Simulation summary

tetragonal SrHfO₃, -2.4% biaxial (001) strain at constant perpendicular cell length
functional: DFT (PBE)
average electron effective mass: 0.66 m_e

C in Fd-3m
functional: r2SCAN meta-GGA
compression modulus: 456 GPa
observed: bulk modulus 443 GPa (diamond, 298 K)

CuBiNF in R3m, at the lattice parameters of CuBiNH
functional: WC
remark: doubtful
DOS within ~0.2 eV of EF: 0.197 states/eV per atom

Rb₂AgBiCl₆ (rubidium silver bismuth chloride) in Fm-3m
functional: TPSS
atomic volume: 32 A^3/atom

In₄Se₃S in P3m1
functional: PBE+D3(BJ)
atomic volume: 28 A^3/atom

Pb3ZrTi2O9 in Pmm2, +1% biaxial strain in the (100) plane
functional: DFT (PBEsol)
atomic volume: 13 A^3/atom

BiSbSTe2, sheet, +0.5% biaxial strain in its plane
functional: CHGNet 0.3.0 (machine-learned potential)
strain energy: 0.109 meV atom⁻¹
mean normal membrane stress (tension positive): 0.113 N/m

FeBiGaO₄ (iron bismuth gallium oxide) in Imma
functional: PBE+U
atomic volume: 13 A^3/atom

WSSe in P-6m2
functional: r2SCAN meta-GGA
remark: doubtful: it includes the strain energy of another functional's geometry
formation energy per atom: -0.8 eV/atom

CrTiNbN₃ (chromium titanium niobium nitride) in P3m1
functional: DFT (PBE)
remark: doubtful
DOS within ~0.4 eV of EF: 0.418 states/eV per atom

MnFeGe (manganese iron germanide) in P6₃/mmc, (0001)-plane biaxial strain: -0.5%
functional: DFT-LDA
magnetization M: 0.8 μB/atom

WMoPdSi3 in Amm2
functional: MACE-MPA-0 (machine-learned potential)
remark: without LO-TO splitting
highest optical phonon frequency at Γ: 306 1/cm

Hf4ZrC5 in R-3m
functional: DFT-LDA
DOS within ~0.2 eV of EF: 0.147 states/eV per atom

Ga₂AlNAs₂ in P3m1, (0001)-plane biaxial strain: +0.75%
functional: PET-OMAD-S (machine-learned potential)
atomic volume: 19 A^3/atom

Pt-Zn-Sn compound Pt₃Zn₃Sn₂ in R3m
functional: RPBE
formation energy per atom: -0.2 eV/atom

NbWSe₃Te in P3m1, (0001)-plane biaxial strain: +1.5%
functional: optB88-vdW
theoretical bandgap energy: 0.0 eV

Hf₂Zr₃TaN₆ (hafnium zirconium tantalum nitride) in P3m1, (0001)-plane biaxial strain: -4.5%
functional: r2SCAN meta-GGA
atomic volume: 11 A^3/atom

rutile MgF2 in P42/mnm, +2% biaxial strain in the (001) plane, other dimensions held
functional: HSE06@PBE
theoretical Eg (direct): 8.884 eV
observed: unstrained MgF2 (P42/mnm): band gap 12.0 eV

SC16 AlAs
functional: PET-OMat-S+D3(BJ) (machine-learned potential)
Vickers hardness predicted by an empirical model: 5.793 GPa
polycrystalline longitudinal sound velocity: 5.482 km/s
shear sound speed (polycrystalline): 3.072 km/s
θD from the mean sound velocity: 370.1 K
observed: AlAs (F-43m): Knoop hardness 5 GPa, longitudinal speed of sound 5.7 km/s (approximate, derived from GaAs/AlAs superlattice line frequencies with elastic model, along growth axis, Raman folded acoustic phonons); AlAs (cubic, F-43m): Debye temperature 417 K (300 K)

PbCdSSe in Amm2
functional: DFT-LDA
DOS within ~0.2 eV of EF: 0.149 states/eV per atom

Mg₃Ag₂S₄ (magnesium silver sulfide) in P-43m
functional: PET-OMat-S (machine-learned potential)
atomic volume: 23 A^3/atom

WVO₄ (tungsten vanadium oxide) in Cmmm
functional: r2SCAN meta-GGA
DOS within ~0.2 eV of EF: 0.285 states/eV per atom
spin polarisation near the Fermi level: 74.60 %
maximum local spin moment: 1.762 Bohr magnetons

Ti₈Si₇Ge in P2/m
functional: DFT (PBE)
DOS within ~0.4 eV of EF: 0.609 states/eV per atom

Sm₃Co₂B₆ (samarium cobalt boride) in P6₃/m
functional: DFT (PBE)
atomic volume: 14 A^3/atom

BiPS₄ in Cmcm
functional: LAK
average electron effective mass: 0.69 m_e

Mn3Ru3In2C2 in P4mm
functional: r2SCAN meta-GGA
magnetization M: 0.9 μB/atom

Zr₂S₃Te in R-3m
functional: DFT (PBEsol)
formation energy per atom: -1.4 eV/atom

Sn₃N₄ (tin nitride) in P31c
functional: DFT (PBEsol)
arithmetic mean of the Voigt and Reuss shear moduli: 43.96 GPa
Young's modulus (Voigt–Reuss–Hill average): 117.3 GPa
C11: 179.1 GPa
C12: 90.69 GPa
C13: 84.81 GPa
observed: Sn3N4 (γ, spinel, Fd-3m): shear modulus 64 GPa (nanoindentation)

Zr₃Si₃N₈ in P-6, at the lattice parameters of Ge₃Si₃N₈
functional: DFT (PBEsol)
average distance from each atom to its closest neighbor: 1.777 angstrom
mean distance between the zirconium site and the 4 closest atoms: 2.024 angstrom

GeS, 2D form, -0.75% uniaxial strain along the shortest lattice vector
functional: SevenNet-0 (machine-learned potential)
remark: without LO-TO splitting
highest optical phonon frequency at Γ: 226 1/cm

SnHfSiO₆ in P2, +1.5% [010] uniaxial strain
functional: HSE06@PBE
theoretical bandgap energy: 5.3 eV

PNbS₄ in I-4, (001)-plane biaxial strain: -1%
functional: SevenNet-l3i5 (machine-learned potential)
lowest optical phonon frequency at Γ (imaginary shown as negative): 70.25 1/cm